DFT (LDA) predicts that Y2ZnGeO6 (R-3) has a volume of 10.8 Å³/atom. DFT-PBEsol predicts that monoclinic BaSr2CaSe4 (P2/m) (uniaxial strain ∥ [100]: -1%) has a volume of 29.9 Å³/atom. DFT-r2SCAN predicts that orthorhombic BaMgS2 (Cmcm) has a volume of 26.4 Å³/atom. DFT (LDA) gives MgZrIrTl (F-43m) a volume of 17.6 Å³/atom. PET-OMat-S (machine-learned potential) gives HgTe (F-43m) a volume of 37.1 Å³/atom. Experiment gives it a volume of 33.70 Å³/atom (diffraction). B3PW91 predicts that Ca2PtH4 (I4/mmm) has a volume of 12.4 Å³/atom. vdW-DF2 gives tetragonal In2GaP3 (I-4m2) ((001) biaxial strain, ε = -2.25%) a volume of 26.2 Å³/atom. DFT-r2SCAN predicts that rutile NbO2 has a volume of 11.8 Å³/atom. In the lab, NbO2 (I41/a) shows a volume of 11.72 Å³/atom (diffraction). vdW-DF-cx+U gives rhombohedral MgZn3S4 (R3m) a volume of 19.9 Å³/atom. DFT (LDA) predicts that monoclinic Cu2AlGaSe2Te2 (C2) has a volume of 23.6 Å³/atom. DFT-HSE06 predicts that Hg2Mg3S2Te3 (Imm2) has a volume of 29.7 Å³/atom. MACE-MPA-0 (machine-learned potential) predicts that monoclinic Rb2PbI4 (C2/m) has a volume of 48.4 Å³/atom. DFT-r2SCAN gives Zr2CdC (P63/mmc) a volume of 18.4 Å³/atom. r2SCANh predicts that hexagonal SiSn (P6_3mc) ((0001) biaxial strain, ε = -2%) has a volume of 26.2 Å³/atom. PET-OMat-S (machine-learned potential) gives CaMgAgAu (Cm) a volume of 22.6 Å³/atom. vdW-DF3-opt2 gives Hf2TiSiO8 (I-4m2) a volume of 11.5 Å³/atom. optPBE-vdW predicts that SrAuSi3 (Fmm2) has a volume of 20.1 Å³/atom. DFT (LDA) gives monoclinic Cu2HgSnSSe3 (Cm) a volume of 22.6 Å³/atom. MACE-MPA-0+D3(BJ) (machine-learned potential) gives monoclinic CaOCl (C2/m) a volume of 19.4 Å³/atom. WC gives tetragonal BeMgGeTe4 (I-4) a volume of 29.3 Å³/atom. N12 gives MgIn8 (I4/mmm) a volume of 25.0 Å³/atom. DFT (LDA) gives cubic Rb2LiInF6 (Fm-3m) a volume of 13.7 Å³/atom. rVV10 predicts that rhombohedral PbSb2Te4 (R-3m) has a volume of 34.6 Å³/atom. DFT (LDA) predicts that Nowotny–Juza LiZnAs (pressure: 6 GPa) has a volume of 15.1 Å³/atom.